First-principles data

## La$_2$STe$_2$ (Cmc2$_1$)
G0W0 with spin-orbit coupling results
computed bandgap: 2.13 eV

## wurtzite-derived N$_3$PZn$_2$
DD-r2SCANH with spin-orbit coupling results
computed bandgap: 4.82 eV
measured: band gap = 4.2 eV (powder, N K-edge X-ray emission and absorption spectroscopy)

## GeHf$_2$ (P$\bar{6}$2m)
HSE06 results
computed bandgap: 0.00 eV
measured: GeHf2 (I4/mcm): band gap = 0 eV (metallic, no gap)

## Ag2ZnSnTe3S (Cm)
HSEsol results
computed bandgap: 0.46 eV

## ZrMo2O8 (Pmn21)
HSE06 results
computed bandgap: 4.63 eV

## Cu$_2$Hf$_3$Mo (Cmmm)
r2SCAN results
computed bandgap: 0.00 eV

## Re$_2$TaTi (Fm$\bar{3}$m)
r2SCAN results
computed bandgap: 0.00 eV

## Ba$_2$Ir$_3$O$_8$ (C2/m)
HSE06 results
computed bandgap: 0.44 eV